Calculated properties

cubic NbLi₃O₄ [I4̄3m, #217] / DFT (r2SCAN) / mass density 3.99 g/cm^3 / signed distance to the hull of all other phases (positive above) -35 meV atom⁻¹ / atomisation energy per atom 5.44 eV per atom
YTe [P63/mmc] / DFT (r2SCAN) / solar absorptance of a flat surface 46 % / visible light transmittance of a film 200 nm thick 0.0 %
rhombohedral CrNa₂O₄ [R3̄, #148] / DFT (r2SCAN) / formation energy -2.04 eV per atom; vs experiment: CrNa2O4 (Cmcm): formation enthalpy = -1342.2 kJ/mol (298 K)
rock-salt LaAs / DFT (r2SCAN) / formation energy -1.84 eV per atom; vs experiment: formation enthalpy = -73 kcal/mol (NaCl structure)
cubic Os₂TaSc [Fm3̄m, #225] / DFT (r2SCAN) / formation energy -0.61 eV per atom
monoclinic WNaO₃F [P2₁, #4] / the Bethe-Salpeter equation (on r2SCAN's bands) / BSE-calculated electron–hole binding energy of the lowest-lying spin-singlet exciton 0.935 eV / energy offset ΔE of the lowest optically bright exciton from the lowest singlet state 516 meV / E(first non-dark singlet) − E(S_1) 0.000 meV / total oscillator strength density of the lowest-lying bright exciton 0.47 per nm³ / first bright exciton's oscillator strength in its most strongly absorbed polarisation 1.4 per nm³ / exciton singlet–triplet splitting 203.6 meV
monoclinic LuLi₂SbS₄ [C2, #5] / an optimally tuned hybrid (PBE-based) / optimally tuned α_SR 29.0 % / second central moment of the Wannier function used in the tuning procedure 2.09 Å²
rhombohedral InSe [R3m, #160] / HSE06 with spin-orbit coupling / fraction of the CBM spin texture along a single axis (HSE06) 50 % / HSE06 spin splitting at the conduction band minimum 0.000 meV / HSE06+SOC band gap 1.11 eV / HSE06 share of the spin texture along one axis near the VBM 50 % / HSE06 spin splitting at the valence band maximum 3 meV / α_R (CBM, HSE06) 0.07 eV Å; vs experiment: band gap = 1.22 eV (modulated reflectance at room temperature)
orthorhombic In₄HgNi [Cmmm, #65] / DFT-PBEsol / volume per atom 22.5 Å³ per atom
orthorhombic Fe₂NbB₄ [Immm, #71] / r2SCAN, from the Fermi surface / ⟨ħω_p⟩ 3.13 eV
cubic RuTe₂ [Pa3̄, #205] / DFT (r2SCAN) / mass density 8.85 g/cm^3 / signed distance to the hull of all other phases (positive above) 11 meV atom⁻¹ / atomisation energy per atom 4.00 eV per atom; vs experiment: density = 9.066 g/cm³ (pyrite)
orthorhombic RhLaC₂ [Amm2, #38] / DFT (r2SCAN) / mass density 7.33 g/cm^3 / signed distance to the hull of all other phases (positive above) 22 meV atom⁻¹ / atomisation energy per atom 6.58 eV per atom / Fermi-level density of states 0.15 per eV per atom
cubic BiRhSc₂ [Fm3̄m, #225] / DFT (r2SCAN) / volume per atom 20.4 Å³ per atom
tetragonal Co₂SrKO₄ [I4̄, #82] / r2SCAN+U / volume per atom 14.7 Å³ per atom
CaSi2H4I2 [Fmm2] / DFT (r2SCAN) / electron band mass 1.08 m0
TlGaS2 [C2/c] / hybrid DFT (HSE06) / calculated bandgap 2.55 eV; vs experiment: TlGaS2 (monoclinic layered, C2/c): band gap = 2.55 eV (10 K)
tetragonal LiOH [I4₁/acd, #142] / PBEsol, harmonic / PBEsol frequency of the lowest zone-center optical mode (imaginary given as negative) 138 1/cm / ω_max(Γ) (PBEsol, no NAC) 3544 1/cm / PBEsol frequency of the softest cell-doubling mode (negative values denote imaginary modes) 103 1/cm / most negative imaginary-mode wavenumber calculated with the PBEsol functional (0 if none) 0 1/cm / PBEsol highest phonon frequency ω_max 3544 1/cm / PBEsol mean phonon frequency ⟨ω⟩ 787 1/cm; vs experiment: LiOH (P4/nmm): highest zone-centre phonon = 3678 cm⁻¹ (powder, infrared absorption)
monoclinic NaAsTe₂ [P2₁, #4] / G0W0 from r2SCAN / minimum direct G0W0 band gap (r2SCAN starting point) 1.73 eV / lowest direct bandgap relative to the fundamental bandgap (one-shot GW from r2SCAN) 0.21 eV
rock-salt AgBr [Fm-3m] / DFT (r2SCAN) / ε_elec from r2SCAN 5.32; vs experiment: electronic permittivity = 4.6
MgCuGa5 [P4/mmm] / DFT (r2SCAN) / mass density 6.09 g/cm^3 / signed distance to the hull of all other phases (positive above) 86 meV atom⁻¹ / atomisation energy per atom 2.85 eV per atom / Fermi-level density of states 0.33 per eV per atom
cubic K₃TeF [Pm3̄m, #221] / hybrid DFT (HSE06) / calculated bandgap 3.37 eV
rhombohedral Ta₃ScN₆ [R3̄, #148] / DFT (r2SCAN) / low-frequency dielectric constant 36.0
orthorhombic NbCs₂O₃F [Amm2, #38] / r2SCAN+rVV10 / net spin moment 0.00 Bohr magnetons per atom
orthorhombic Mo₃V₂Si₃ [Fmm2, #42] / r2SCAN+rVV10 / net spin moment 0.00 Bohr magnetons per atom
K3LuV2O8 [P-3m1] / DFT (r2SCAN) / low-frequency dielectric constant 13.6
tetragonal SnCaS₂ [P4/mmm, #123] / r2SCAN+rVV10 / formation energy -1.46 eV per atom
orthorhombic LiSCN [Pnma, #62] / DFT (r2SCAN) / formation energy -0.45 eV per atom
gamma-GeSe / rev-vdW-DF2 / formation energy -0.23 eV per atom; vs experiment: GeSe (Pnma): formation enthalpy = -50.3 kJ/mol (298.15 K, fluorine combustion calorimetry)
triclinic NbS₂I₂ [P1̄, #2] / r2SCAN+rVV10 / electron band mass 1.26 m0
rhombohedral Ac₂PBr [R3̄m, #166] / PBEsol with the coupling to phonons / Sommerfeld constant γ 4.27 mJ/(mol K²)
tetragonal Os₃NaO₉ [P4/mmm, #123] / DFT (r2SCAN) / mass density 7.65 g/cm^3 / signed distance to the hull of all other phases (positive above) 26 meV atom⁻¹ / atomisation energy per atom 5.11 eV per atom / Fermi-level density of states 0.24 per eV per atom
tetragonal Pd₂BaLi₂ [P4/mmm, #123] / phonons alone in r2SCAN, at 300 K / electron MFP at 300 K from r²SCAN 18.3 nm